Computed values

ScAsO4 (space group I-4) / DFT-PBEsol / ΔHf -2.21 eV per atom
CrCTe (space group Pmn21) / DFT-r2SCAN / magnetization M 0.75 μB per atom
2H-BaMnO3 (space group P63/mmc), -1.5% biaxial strain in the (0001) plane / DFT-PBEsol / largest local magnetic moment (spin contribution) 2.664 Bohr magnetons / strain energy 4.686 meV/atom / mean in-plane stress σ∥ (positive = tensile) -3.573 GPa [experiment: unstrained BaMnO3 (P63/mmc): ordered moment = 1.31 μB (for Mn, 1.7 K, neutron powder diffraction)]
CsPbIBr2 (space group P4/mmm) / DFT-PBE / atomic volume 46.2 Å^3/atom
InGa2N3 (space group I-4m2), -1% biaxial strain in the (001) plane / DFT-PBEsol / (001) out-of-plane strain 1.131 %
Ga3AlAsSb3 (space group R3m), -1.5% biaxial strain in the (0001) plane / DFT-PBEsol / strain energy 5.150 meV/atom / mean in-plane stress σ∥ (positive = tensile) -2.006 GPa
GaAlN2 (space group P3m1), +2% uniaxial strain along [0001], other dimensions held / HSE06@PBE / theoretical E_gap 3.82 eV
MnFePtNi5 (space group Immm) / DFT-PBEsol / D(E) averaged from about 0.4 eV below to about 0.4 eV above EF 0.851 states/eV per atom / spin polarization near EF -18.19 % / largest local magnetic moment (spin contribution) 3.286 Bohr magnetons / total-energy difference E − E(ordered Amm2) 0.300 meV/atom
TaSi2C3 (space group P3m1), -2.4% biaxial strain in the (0001) plane, other dimensions held / optB88-vdW / D(E) averaged from about 0.4 eV below to about 0.4 eV above EF 0.215 states/eV per atom
ZnSnO2 (space group P4mm) / PBE+D2 (remark: doubtful) / hole conductivity effective mass (directional harmonic mean) 1.584 m_0
SiGe7 (space group Pmm2) / DFT-r2SCAN (remark: without LO-TO splitting) / ω_max(Γ) 395 cm^-1
fluorite TiO2 / DFT-PBEsol / ΔHf -2.88 eV per atom [experiment: TiO2 (phase not stated): formation enthalpy = -944 kJ/mol, or -3.261 eV/atom (298 K)]